DFT results

NaSrRuTcO₆ (space group P2₁, no. 4)
functional: r2SCAN
maximum on-site magnetic moment: 1.22 Bohr magnetons
spontaneous magnetization: 0.00 T

V₃SeI₇ (space group P3m1, no. 156)
functional: r2SCAN+rVV10
maximum on-site magnetic moment: 1.91 Bohr magnetons
spontaneous magnetization: 0.21 T
ferromagnetic stabilization energy relative to the lowest competing magnetic order: 3 meV per magnetic atom

Li₂CrO₃ (space group P1̄, no. 2)
functional: r2SCAN+U
maximum on-site magnetic moment: 1.56 Bohr magnetons
spontaneous magnetization: 0.00 T
ferromagnetic stabilization energy relative to the lowest competing magnetic order: -23 meV per magnetic atom

Fe₃ScO₆ (space group Pna2₁, no. 33)
functional: r2SCAN
maximum on-site magnetic moment: 3.80 Bohr magnetons
spontaneous magnetization: 0.00 T
ferromagnetic stabilization energy relative to the lowest competing magnetic order: -211 meV per magnetic atom

Ca2UMoO6 (space group P21/c)
functional: r2SCAN+U
maximum on-site magnetic moment: 1.71 Bohr magnetons
spontaneous magnetization: 0.35 T
ferromagnetic stabilization energy relative to the lowest competing magnetic order: 3 meV per magnetic atom

Pr₆Fe₁₃Ge (space group I4/mcm, no. 140)
functional: r2SCAN
remark: 4f moments left out
maximum on-site magnetic moment: 2.92 Bohr magnetons
spontaneous magnetization: 0.00 T
magnitude of the spin polarization at the Fermi level: 0.0 %
ferromagnetic stabilization energy relative to the lowest competing magnetic order: -7 meV per magnetic atom

inverse Heusler Fe₂NiGa
functional: PBE
maximum on-site magnetic moment: 2.64 Bohr magnetons
spontaneous magnetization: 1.19 T
magnitude of the spin polarization at the Fermi level: 6 %
ferromagnetic stabilization energy relative to the lowest competing magnetic order: 82 meV per magnetic atom
measured: saturation moment per atom = 1.222 μB (inverse Heusler, Hg2CuTi type, SQUID magnetometry)

LiMnTc₂O₆ (space group R3, no. 146)
functional: r2SCAN+U
maximum on-site magnetic moment: 3.88 Bohr magnetons
spontaneous magnetization: 0.45 T
magnitude of the spin polarization at the Fermi level: 100 %

EuAuSi (space group P6̄m2, no. 187)
functional: r2SCAN
maximum on-site magnetic moment: 6.77 Bohr magnetons
spontaneous magnetization: 0.00 T
magnitude of the spin polarization at the Fermi level: 0.0 %
ferromagnetic stabilization energy relative to the lowest competing magnetic order: -1 meV per magnetic atom

Cs₂PaUO₆ (space group Fm3̄m, no. 225)
functional: r2SCAN+U
remark: the magnetic order is undecided
maximum on-site magnetic moment: 0.94 Bohr magnetons
spontaneous magnetization: 0.07 T
ferromagnetic stabilization energy relative to the lowest competing magnetic order: 0.0 meV per magnetic atom

CrBe4Al (space group P63mc)
functional: PBEsol
maximum on-site magnetic moment: 1.79 Bohr magnetons
spontaneous magnetization: 0.00 T
magnitude of the spin polarization at the Fermi level: 0.0 %
ferromagnetic stabilization energy relative to the lowest competing magnetic order: -13 meV per magnetic atom

CaMn2PtO6 (space group Cmmm)
functional: r2SCAN+U
remark: the magnetic order is undecided
maximum on-site magnetic moment: 2.92 Bohr magnetons
spontaneous magnetization: 0.65 T
magnitude of the spin polarization at the Fermi level: 56 %
ferromagnetic stabilization energy relative to the lowest competing magnetic order: 3.7 meV per magnetic atom